Calculated properties

Calculations on Ga substituting for Zn in ZnAl2Se4 (P-42m) (1 in 8) with WC yield a calculated widest DOS gap near the Fermi level E<sub>F</sub> of 1.512 eV and a calculated occupied-unoccupied gap of 0.000 eV. Measurements on undoped ZnAl2Se4 (I-4) find a band gap of 3.52 eV (13 K, optical energy gap).